Simulation summary

Zr$_3$NiAs$_2$ (Pnma) / DFT (r2SCAN) / average volume per atom: 18.0 Å3/atom
Cu₂MgSiTe₄ (I4̄2m) / HSEsol / average volume per atom: 27.2 Å3/atom
Dy$_2$Hg$_3$ (I4/mmm) / DFT (r2SCAN) / average volume per atom: 24.3 Å3/atom
cubic double perovskite barium zinc tungstate / r2SCAN0 / average volume per atom: 13.2 Å3/atom [lab value: volume 13.37 Å³/atom (diffraction)]
Sc$_2$GaSn$_3$ (I4$_1$/amd) / DFT (r2SCAN) / average volume per atom: 22.1 Å3/atom
ytterbium manganite (Pnma) / r2SCAN+U / average volume per atom: 10.9 Å3/atom [lab value: volume 11.02 Å³/atom (diffraction)]
YNiGeSi (Cmcm) / DFT (r2SCAN) / average volume per atom: 16.8 Å3/atom
SrZn$_5$ (P6/mmm) / DFT (r2SCAN) / average volume per atom: 18.2 Å3/atom [lab value: SrZn5 (Pnma): volume 19.59 Å³/atom (diffraction)]